CdZnAsI [Pna21, orthorhombic], point defect Li(Zn) by the study of a defect (r²SCAN+rVV10, against HSE06's band edges, with one trapped carrier's self-interaction removed) -> dopant defect formation energy with E_F at the centre of the gap 1.09 eV
(331)-oriented ZnAl7As8 surface [F-43m, cubic] by r2SCAN -> surface energy 0.90 J/m^2
bixbyite-type Bi2O3 by r2SCAN -> cell volume per atom 17.1 Å³ per atom [experiment: Bi2O3 (P-421c): volume 16.88 Å³/atom (diffraction)]
Tl2Ga2SeS3 [C2/c, monoclinic] by r2SCAN -> E_form -0.75 eV atom⁻¹
(10-14)-oriented TlBiS2 surface [R-3m, rhombohedral] by r2SCAN -> surface energy 0.25 J/m^2
Ti10Ga3PbSnC6 [P3m1, trigonal] by PBEsol, for its lowest face -> surface formation energy per unit area 0.47 J/m^2, work function 4.69 eV
GdY6ScSi8O28 [P1, triclinic] by r2SCAN (remark: the magnetic order is undecided) -> site magnetic moment (max.) 6.85 Bohr magnetons, saturation magnetization 0.15 T, E(lowest non-FM order) − E(FM) 0.0 meV per magnetic atom
(0001)-oriented Ni13Pt11 surface [P-3m1, trigonal] by RPBE -> RPBE ΔE_ads(*H) -0.51 eV, RPBE E_ad(OH) -0.08 eV, RPBE adsorption energy of H relative to that of OH -0.43 eV
HoWO4Br [P-1, triclinic] by the study of doping limits (r²SCAN, against HSE06's band edges) -> p-type Fermi-level pinning energy above the valence-band maximum 0.32 eV
Cs2SnTe3 [P-1, triclinic] by r2SCAN -> cell volume per atom 49.4 Å³ per atom
TlHoW2O8 [C2/c], neutral Tl vacancy by r2SCAN (remark: 4f moments left out) -> net moment change per monovacancy (ΔM_vac) 0.00 Bohr magnetons
Zr3Ta2Ga3C [P63/mcm, hexagonal] by r2SCAN -> intrinsic resistivity at 300 K 77.5 μΩ-cm
Ca5Cu2Ga2As4S2 [P63mc, hexagonal] by r²SCAN+rVV10 -> magnetic moment per atom 0.00 μ_B/atom
Sc2HfIr2Au2 [I4/mmm, tetragonal] by r2SCAN -> cell volume per atom 17.6 Å³ per atom
NaMgF3 [Pm-3m] by r2SCAN -> E_form -3.46 eV atom⁻¹ [experiment: NaMgF3 (Pnma): formation enthalpy -1702 kJ/mol (powder, 298 K, precipitation calorimetry)]
NaTaN2 [R3, rhombohedral] by r2SCAN -> magnetic moment per atom 0.00 μ_B/atom